First-principles data

Formula; Space group; System; expt.; Functional; Remark; Result
sulvanite-type copper tantalum selenide; -; under uniaxial strain of +2.4% in the [111] direction, other dimensions fixed; -; PBEsol; -; "lowest optical-branch frequency at the BZ center (negative for an imaginary mode) 75.15 cm^-1; average high-frequency dielectric constant 7.305; mean long-wavelength refractive index 2.703; n_e − n_o 0.020"
carbon dioxide; #15; -; CO2 (solid, Pa-3): density = 1.53 g/cm³; PBEsol; -; "ρ_calc 3.526 g/cc; mean nearest-neighbour distance 1.376 Å; cell length a 6.027 Å; unit-cell edge length b 10.51 Å; c 6.035 Å; lattice angle β of the conventional cell 119.9 degrees"
RbCuTe; #129; -; -; GW (G₀W₀@PBE); -; computed bandgap 0.68 eV
HgZn5S4Se2; #8; (001) in-plane biaxial strain of +1%; -; PBE; -; "harmonic average of the effective mass of holes over crystal directions 0.344 m_0; strain energy per atom 1.675 meV per atom; average in-plane stress (tensile positive) 1.190 GPa"
ScTaCl8; #3; -; -; PBEsol; -; average electron effective mass 2.58 m_0
Co4HfNbSi4; #65; under biaxial strain of +2.4% in the (010) plane, other dimensions fixed; -; MACE-MPA-0 (machine-learned potential); -; "strain energy per atom 19.50 meV per atom; average in-plane stress (tensile positive) 9.343 GPa"
InAl2As2P; #156; -; -; PBEsol; -; formation energy -0.37 eV atom⁻¹
Pt2Ni2GeSi3; #6; under uniaxial strain of +2.4% in the [001] direction; -; PBE; -; "longest center-to-vertex distance in the Ni coordination polyhedron 2.965 Å; average transverse strain -0.740 %"
NiCu2Al; #65; (010) in-plane biaxial strain of +1.5%; -; PBE; -; "longest center-to-vertex distance in the Al coordination polyhedron 2.757 Å; strain perpendicular to the (010) plane -2.597 %"
MgZnAl4O8; #216; under biaxial strain of +1.5% in the (111) plane, other dimensions fixed; -; CHGNet 0.3.0 (machine-learned potential); -; "strain energy per atom 5.418 meV per atom; average in-plane stress (tensile positive) 5.675 GPa"
SrPbBr4; P4/nmm; at 2 GPa; -; PET-MAD-S 1.6+D3(BJ) (machine-learned potential); -; volume 29.5 Å3/atom
AuInSn; #107; -; -; PBE+D3(BJ); -; formation energy -0.09 eV atom⁻¹
KScV2F10; #51; -; -; r2SCAN; -; net magnetic moment μ 0.00 μB per atom
3C-SiC; F-43m; +1.5% uniaxial strain along [110]; unstrained SiC (3C (zinc blende), F-43m): highest zone-centre phonon = 797.5 cm⁻¹ (292 K, FTIR reflectance); SevenNet-l3i5 (machine-learned potential); without LO-TO splitting; highest Γ-point phonon frequency 692 cm^-1
SnWO5; #31; under 3 GPa pressure; -; PBE0@PBE; -; computed bandgap 3.23 eV
Hf2ZrS6; R-3; -1% biaxial strain in the (0001) plane; -; LDA; -; computed E_g (direct) 1.308 eV
AuScSe2; #156; -; -; PET-OMAD-S (machine-learned potential); -; volume 25.0 Å3/atom
Nb6CN2; #164; under biaxial strain of -3% in the (0001) plane, other dimensions fixed; -; PBEsol; -; "strain energy per atom 47.10 meV per atom; average in-plane stress (tensile positive) -19.36 GPa"
Ti2Nb3N5; #166; -; -; r2SCAN; -; DOS near E_F (about ±0.2 eV) 0.440 states/eV per atom
Sr2HfNbO6; #123; -; -; r2SCAN; -; DOS near E_F (about ±0.2 eV) 0.219 states/eV per atom
HfZrS2Se2; -; ultrathin sheet; -; HSEsol; -; computed E_g (direct) 1.329 eV
cesium silver indium chloride double perovskite; -; under 1.5 GPa pressure; -; PBE0@PBE; -; computed E_g (direct) 3.076 eV
MgZn3Cd2O6; #8; -; -; PW91; -; average electron effective mass 0.14 m_0
Ca2ZrTiO6; #123; in the unit cell of Sr2ZrTiO6; -; HSE06; -; computed E_g (direct) 3.558 eV
NbP; P-6m2; -2.25% biaxial strain in the (10-10) plane, other dimensions held; -; r2SCAN; -; lowest optical-branch frequency at the BZ center (negative for an imaginary mode) 356.7 cm^-1
thallium gallium disulfide; #187; -; -; PBE+D3(BJ); -; formation energy -0.43 eV atom⁻¹
CuSn3O4; #99; (001) in-plane biaxial strain of +1%; -; r2SCAN+rVV10; -; strain perpendicular to the (001) plane -1.038 %
GaAl2B3N6; #8; under uniaxial strain of +1.5% in the [010] direction; -; vdW-DF-C09; -; "strain energy per atom 3.653 meV per atom; uniaxial stress σ (positive in tension) 8.572 GPa"
CuO; -; sheet; -; PBEsol; -; "DOS near E_F (about ±0.4 eV) 0.455 states/eV per atom; highest zone-center phonon frequency of the computed cell 607.6 cm^-1"
Ti2AuCuSi4; P-4m2; at 15 GPa; -; PBEsol; -; volume change -8.294 %
In2GaAlSb4; #8; (001) in-plane biaxial strain of +4.5%; -; PBE; -; "longest center-to-vertex distance in the Al coordination polyhedron 2.788 Å; strain perpendicular to the (001) plane -3.475 %"
potassium tetrafluoroaluminate; #119; -; -; B3LYP; -; computed E_g (direct) 9.092 eV